{"compound": "GeS", "system": "freestanding sheet, +1.6% uniaxial strain in its plane, at right angles to a shortest lattice vector", "method": "DFT (PBEsol)", "E_vac − E_VBM [eV]": 4.61}
{"compound": "CdAu₂GeSe₄", "space_group": "#121", "method": "DFT (PBE)", "mean atomic volume [Å³/atom]": 27.0}
{"compound": "CdI₂", "system": "freestanding sheet, +1% biaxial strain in its plane", "method": "HSEsol", "E_vac − E_VBM [eV]": 7.07}
{"compound": "In2GaAlO6", "space_group": "P-6m2", "system": "at 6 GPa", "method": "WC", "mean atomic volume [Å³/atom]": 11.1}
{"compound": "CuNaClI", "space_group": "#123", "method": "PET-MAD-S 1.6 (machine-learned potential)", "second-order elastic constant C44 [GPa]": 9.02, "Poisson's ratio (Hill)": 0.314, "speed of sound (longitudinal, polycrystalline) [km s⁻¹]": 3.583, "vt (polycrystal) [km s⁻¹]": 1.865, "Debye temperature (elastic) [K]": 215.6}
{"compound": "Ni₅NaO₆", "space_group": "#12", "method": "DFT (r2SCAN)", "maximum atom-resolved spin moment [Bohr magnetons]": 1.580}
{"compound": "ScLuSi₂O₇", "space_group": "#5", "method": "SevenNet-l3i5 (machine-learned potential)", "formation enthalpy [eV atom⁻¹]": -3.22}
{"compound": "InB₅N₃P₃", "space_group": "#187", "method": "rev-vdW-DF2", "formation enthalpy [eV atom⁻¹]": 0.50}
{"compound": "PbCu₂PAs", "space_group": "#99", "method": "PET-OMat-S (machine-learned potential)", "second-order elastic constant C11 [GPa]": 70.03, "second-order elastic constant C12 [GPa]": 33.46, "second-order elastic constant C13 [GPa]": 46.42, "second-order elastic constant C33 [GPa]": 90.59, "second-order elastic constant C44 [GPa]": -6.37}
{"compound": "ZnMg₇O₈", "space_group": "#10", "system": "+2.4% shear strain between [100] and [010]", "method": "DFT (PBEsol)", "remark": "doubtful", "mh* (harmonic average over directions) [m0]": 2.295}
{"compound": "MoWS₂Se₂", "space_group": "#6", "method": "GFN1-xTB (tight binding)", "remark": "doubtful", "me* [m0]": 0.85}
{"compound": "CoPtFeMn", "space_group": "#47", "method": "rSCAN", "density of electronic states g(E) within roughly 0.4 eV on either side of the Fermi level [states/eV per atom]": 0.701, "maximum atom-resolved spin moment [Bohr magnetons]": 3.601}
{"compound": "Ge₄Sn", "space_group": "#119", "method": "GFN1-xTB (tight binding)", "lowest optical-branch frequency at the BZ center (negative for an imaginary mode) [cm-1]": 28.97}
{"compound": "FeMnBi₂O₆", "space_group": "#146", "method": "DFT (PBEsol)", "mean atomic volume [Å³/atom]": 11.7}
{"compound": "Pb₂ScKS₆", "space_group": "#38", "method": "DFT (PBEsol)", "formation enthalpy [eV atom⁻¹]": -0.67}
{"compound": "HgPbS₂", "space_group": "#160", "method": "optB88-vdW", "mean atomic volume [Å³/atom]": 31.7}
{"compound": "Pb₃Ba", "space_group": "#166", "system": "-0.75% biaxial strain in the (0001) plane", "method": "DFT (r2SCAN)", "density of electronic states g(E) within roughly 0.4 eV on either side of the Fermi level [states/eV per atom]": 0.470, "average of the two in-plane principal stresses (tension taken as positive) [GPa]": -0.487}
{"compound": "Pb₂CGe", "space_group": "#160", "method": "PET-OMat-S (machine-learned potential)", "Hill-averaged shear modulus GH [GPa]": 16.28, "modulus of elasticity (Hill average) [GPa]": 43.74, "second-order elastic constant C11 [GPa]": 63.51, "second-order elastic constant C12 [GPa]": 31.00, "second-order elastic constant C13 [GPa]": 39.16, "second-order elastic constant C33 [GPa]": 79.20}
{"compound": "Cr₃W₂Ta₃N₄", "space_group": "#99", "method": "DFT (r2SCAN)", "calculated Eg [eV]": 0.00}
{"compound": "RuNbB", "space_group": "#189", "method": "DFT (LDA)", "mean atomic volume [Å³/atom]": 11.9}
{"compound": "RhAl3", "space_group": "R-3m", "method": "LAK", "remark": "doubtful: it includes the strain energy of another functional's geometry", "formation enthalpy [eV atom⁻¹]": -0.41}
{"compound": "Hg₂Cd₃Te₅", "space_group": "#160", "method": "DFT (r2SCAN)", "mean atomic volume [Å³/atom]": 35.4}
{"compound": "Ge3S5Se", "space_group": "P3m1", "system": "on the lattice of Sn3S5Se", "method": "PBE+D3(BJ)", "bulk modulus B [GPa]": 12}
{"compound": "In₅P₄Sb", "space_group": "#119", "system": "+2% uniaxial strain along [100]", "method": "SCAN", "calculated direct gap Eg,dir [eV]": 0.223}
{"compound": "Mg₂GeO₂Se₂", "space_group": "#8", "system": "-4.5% uniaxial strain along [010]", "method": "HSE06@PBE", "calculated direct gap Eg,dir [eV]": 1.476}
{"compound": "Ga₃InO₆", "space_group": "#146", "system": "-1% biaxial strain in the (0001) plane", "method": "GFN1-xTB (tight binding)", "average of the two in-plane principal stresses (tension taken as positive) [GPa]": -2.720}
{"compound": "hexagonal Ta₅Si₃", "space_group": "#193", "system": "-2% biaxial strain in the (0001) plane", "method": "DFT (PBE)", "mean atomic volume [Å³/atom]": 15.7, "expt.": "unstrained Ta5Si3 (I4/mcm): volume 15.44 Å³/atom (diffraction)"}
{"compound": "3R-MoSSe", "system": "+3% uniaxial strain along [11-20]", "method": "PBE+D3(BJ)", "calculated direct gap Eg,dir [eV]": 1.526}
{"compound": "CuGaSn2O6", "space_group": "R3", "method": "r²SCAN+D3(BJ)", "remark": "doubtful", "density of electronic states g(E) within roughly 0.2 eV on either side of the Fermi level [states/eV per atom]": 0.167}
{"compound": "PtCo", "space_group": "#221", "method": "LAK", "mean atomic volume [Å³/atom]": 14.5, "expt.": "PtCo (P4/mmm): volume 13.34 Å³/atom (diffraction)"}
{"compound": "ZrHfSe₄", "space_group": "#11", "method": "vdW-DF-cx", "calculated Eg [eV]": 0.56}
{"compound": "w-BN", "space_group": "#186", "system": "+2.4% uniaxial strain along [1-100]", "method": "PET-OMAD-S (machine-learned potential)", "mean atomic volume [Å³/atom]": 6.0, "expt.": "unstrained BN (F-43m): volume 5.91 Å³/atom (diffraction)"}